First-principles data

| formula | space group | system | expt. | theory | remark | formation energy from the elements [eV per atom] |
|---|---|---|---|---|---|---|
| C3Si | R3m, #160 | - | - | SevenNet-l3i5 (machine-learned potential) | - | 0.5 |
| GeSi2C2Sn | Cm, #8 | - | - | DFT-PBEsol | - | 0.4 |
| As2Se3 | P21/c | - | formation enthalpy -85.9 kJ/mol, or -0.178 eV per atom (at 298 K, by fluorine combustion calorimetry) | PBE+D3 | - | -0.1 |
| scheelite-type LuVO4 | I41/a | - | - | DFT-PBE | doubtful: it includes the strain energy of another functional's geometry | -3.0 |
| CuPt-ordered InGaSb2 | - | - | - | PET-OMat-S+D3(BJ) (machine-learned potential) | - | 0.0 |
| WC-type molybdenum mononitride | - | - | MoN (phase not stated): formation enthalpy -17 kcal/mol | SevenNet-l3i5 (machine-learned potential) | - | -0.3 |
| In2Al4Ga2As5N3 | Pm | - | - | DFT (r2SCAN) | - | -0.4 |
| YZrCl2 | R3m, #160 | freestanding sheet, 1 ML | - | optB88-vdW | doubtful: it includes the strain energy of another functional's geometry | -1.5 |
| BaSr3 | Fm-3m, #225 | - | - | PET-MAD-S 1.6 (machine-learned potential) | - | 0.0 |
| Hf2Ti2AlN3 | P6_3/mmc, #194 | - | - | DFT-PBE | - | -1.5 |
| Bi2Te2Se | R-3m | - | formation enthalpy -112 kJ/mol, or -0.232 eV/atom | DFT (LDA) | - | -0.3 |
| WSeTe | Pm, #6 | - | - | PET-OMat-S+D3(BJ) (machine-learned potential) | - | -0.3 |
| Cu4OS | P-43m | - | - | DFT-PBEsol | - | -0.2 |
| Re3S4Cl | P-1, #2 | freestanding sheet, 1 ML | - | MACE-MPA-0+D3(BJ) (machine-learned potential) | - | -0.6 |
| MgZn4O5 | Cm | - | - | DFT-PBE | doubtful: it includes the strain energy of another functional's geometry | -1.6 |
| CoCuInSb | Pmn2_1, #31 | - | - | optB86b-vdW | doubtful: it includes the strain energy of another functional's geometry | 0.0 |